Task: estimate the r2SCAN+U result for BaCrF6 (C2/m).
Answer: volume 14 Å³/atom
In experiments on BaCrF6 (R-3m), the volume is 13.83 Å³/atom (diffraction).